LDA gives tetragonal RbMnSb (No. 129) (on the lattice of RbMnBi) a largest on-site spin moment of 3.700 μB. Experimentally, unstrained RbMnSb (P4/nmm) has an ordered moment of 4.22 μB (for Mn, at 9.9 K, by neutron diffraction).